With DFT-PBEsol, we obtain for SnCuNi2 (Ama2) ((001) plane strained biaxially by -1.2%) a volume of 12.7 Å³/atom. When unstrained SnCuNi2 (Fm-3m) is measured, the volume is 13.05 Å³/atom (diffraction).